Calculated properties

crystal & symmetry & case & method & remark & volume [Å³/atom] & experiment \\
\hline
CuCs$_2$SbCl$_6$ & Fm$\bar{3}$m & - & MACE-MPA-0 (machine-learned potential) & - & 30 & - \\
Fe$_4$P$_5$O$_{13}$ & P$\bar{1}$ & - & GGA-PBEsol & not the ground state; doubtful: the cells may be in different spin or electronic states, so their differences needn't come from the stated change & 13 & - \\
Se & C2/m & at 6 GPa & vdW-DF2 & - & 25 & Se (P21/c) at ambient pressure: volume 29.25 Å³/atom (150 K, diffraction) \\
chalcopyrite CdGeP2 & I-42d & +3% biaxial strain in the (001) plane & HSE & - & 23 & unstrained CdGeP2 (I-42d): volume 22.15 Å³/atom (diffraction) \\
In$_3$Cu$_4$Pd & P3m1 & - & PET-OMat-S (machine-learned potential) & - & 17 & - \\
C2H8MgN2O4S2 & P21/c & - & rVV10 & - & 12 & volume 12.83 Å³/atom (diffraction) \\
Rh$_2$BaP$_2$ & I4/mmm & - & PET-MAD-S 1.6 (machine-learned potential) & - & 20 & - \\
CO2 & P42/mnm & at 1.5 GPa & r2SCAN+D3(BJ) & - & 12 & CO2 (Pa-3) at ambient pressure: volume 14.82 Å³/atom (150 K, diffraction) \\
TaSc$_2$C$_2$ & C2/c & -1% biaxial strain in the (001) plane & HSE & - & 14 & - \\
Mo3W3Sn2 & R-3 & - & HSE & - & 16 & - \\
LiNbO3-type MgTiO3 & R3c & +1% biaxial strain in the (0001) plane & r²SCAN & - & 10 & unstrained MgTiO3 (R-3): volume 10.25 Å³/atom (diffraction) \\
Ga$_2$Co$_4$VMg & P4/mmm & - & GGA-PBEsol & - & 12 & - \\
MgCdZnS3 & P63mc & - & GGA-PBEsol & - & 22 & - \\
C8H9NO & P-1 & - & r2SCAN+D3(BJ) & - & 9 & volume 9.31 Å³/atom (153 K, diffraction) \\
Pt$_8$Rh & I4/mmm & +0.75% uniaxial strain along [001] & GFN1-xTB (tight binding) & - & 17 & - \\
SnCu$_5$ & Cmmm & at 12 GPa & PET-OMat-S (machine-learned potential) & - & 12 & - \\
Ga2Al2N3P & Cm & -1% uniaxial strain along [001] & PET-OMat-S (machine-learned potential) & - & 13 & - \\
Ti4CdC2As & P-6m2 & - & SevenNet-0 (machine-learned potential) & - & 14 & - \\
Ni7Si & Fm-3m & - & r²SCAN & doubtful & 10 & - \\
RhGe$_2$ & Fm$\bar{3}$m & - & AM05 & - & 17 & - \\
ZrCdN$_2$ & I4$_1$/amd & +1.5% uniaxial strain along [001] & PET-OMAD-S (machine-learned potential) & - & 13 & - \\
C8H6S2 & P21/c & +1.5% uniaxial strain along [001] & HSE06+D3 & - & 12 & unstrained C8H6S2 (P21/c): volume 11.00 Å³/atom (100 K, diffraction) \\
Ti$_3$Si & Cmcm & - & LDA & - & 15 & - \\
elemental sulfur & P3$_2$21 & +0.5% uniaxial strain along [0001] & r2SCAN+D3(BJ) & - & 24 & unstrained S (Fddd): volume 25.78 Å³/atom (diffraction) \\